Computed values

TaP (space group P-6m2) was studied in DFT-LDA, where its mean atomic volume equals 15.1 Å³/atom.

Within rev-vdW-DF2, hcp Ru (space group P63/mmc, No. 194) is found to have a mean atomic volume of 13.7 Å³/atom. As measured, Ru (P63/mmc) has a volume of 13.57 Å³/atom (diffraction).

stumpflite (PtSb) was studied in r2SCAN meta-GGA, where its mean atomic volume equals 20.9 Å³/atom. As measured, PtSb (P63/mmc) has a volume of 20.20 Å³/atom (diffraction).

FeCoB2 (space group Pmn21, No. 31) (under biaxial strain of +1.5% in the (001) plane) was studied in DFT (PBE), where its mean atomic volume equals 8.0 Å³/atom.